{"compound": "TiRuCo2Si8", "space_group": "P2/m", "system": "at 4 GPa", "method": "r2SCAN", "cell volume per atom [Å3/atom]": 13.7}
{"compound": "cubic double perovskite Sr₂MnMoO₆", "method": "r2SCAN", "cell volume per atom [Å3/atom]": 12.5, "experiment": "Sr2MnMoO6 (P21/c): volume 12.81 Å³/atom (diffraction)"}